Simulation summary

* TaC gate on 1.8-nm-thick HfO2 and 0.7-nm-thick SiO2 with a capping plane containing 1 Ti and an oxygen plane containing 2 N: PBEsol interface line-up with HSE06 oxide band edges effective work function 4.54 eV
* Ta2SbSe2 (R3m): r2SCAN+rVV10 magnetic moment 0.00 μB per atom
* SmCuO2 (R-3m): r2SCAN formation energy -2.50 eV per atom
* LiAlS2 (F-43m), P on S's site: r2SCAN, against HSE06's band edges defect's donor level, below the conduction-band bottom 1.20 eV, dopant's acceptor level above the valence-band top 0.72 eV, defect's deepest level, from the nearer band edge 0.49 eV
* Ga3InAs4 system at a strain level of +0.45 percent: golden rule with model ε(q) on k·p from HSE with spin-orbit coupling, exact exchange interpolated by composition log10 of the direct electron Auger coefficient Cn -30.25 cm⁶/s
* LiRhBi(101) surface (Pnma): r2SCAN+rVV10 surface energy 0.71 J/m²
* NaMn2O4 (P2/m): r2SCAN+U formation energy -1.97 eV per atom
* Si: silicon with 2 Cu and 1 H added, in charge state −1, structure 34ed9f: r2SCAN energy from the start -0.88 eV
* Be2Zn (Fd-3m): PBE magnetic moment 0.00 μB per atom
* Yb2MgSi2(211) surface (P4/mbm): r2SCAN+rVV10 surface energy 1.32 J/m²
* SiO2: α-quartz with 1 B and 2 N added, and 1 O and 1 Si removed, structure c74516: r2SCAN energy from the start -2.42 eV
* scheelite-type SrWO4: r2SCAN formation energy -2.89 eV per atom; vs experiment: formation enthalpy = -1639 kJ/mol, or -2.832 eV/atom (298 K, Barin's thermochemical tables)
* Ba2OI2 (Ibam): HSE06 calculated least direct gap 4.27 eV
* TlBi2CuSe4 (R3m), element: Cu, temperature: 600, vacancies: 0: PET-MAD, by classical dynamics (remark: an upper limit) log10 of Cu's tracer diffusion coefficient (or its upper limit) at 600 K in the perfect crystal, in dynamics under a universal potential -5.67 cm²/s, log10 of Cu's ionic conductivity (or its upper limit) at 600 K in the perfect crystal, in dynamics under a universal potential -1.54 S/cm
* Ni3As2S2 (P-3m1): r2SCAN volume 15.2 Å³ per atom
* tetragonal BaNi2As2(001) surface (I4/mmm), nonmagnetic calculation: PBE work function 1.32 eV
* L21 Co2VGa: PBEsol magnetic moment 0.50 μB per atom; vs experiment: saturation moment per atom = 0.487 μB (at 4.2 or 5 K)
* Ga-doped Si with a doping level of 10^19.5 cm⁻³ and a growth temperature of 1200 °C: VASP (PBEsol with hybrid band edges) log10 of the holes per cm³ 19.50, acceptor level 0.0431 eV, supersaturation -0.286 eV
* Ba3PdO(120) surface (Pnma): r2SCAN+rVV10 work function 2.35 eV
* silicon dimer with bridging sulfur, capped with hydrogen on the left and OCH3 on the right: VASP (PBE, initial state) O 1s shift -0.14 eV, Si 2p shift of the left atom 0.01 eV
* LuOF (R-3m): r2SCAN+rVV10 volume 13.4 Å³ per atom
* AcAuTl(100) surface (F-43m): r2SCAN work function 3.59 eV
* Li2ZnCl4 (I-42m): DD-RSH-CAM with spin-orbit coupling calculated band gap 8.88 eV
* NaAlSi3 (P3m1): r2SCAN+rVV10 magnetic moment 0.00 μB per atom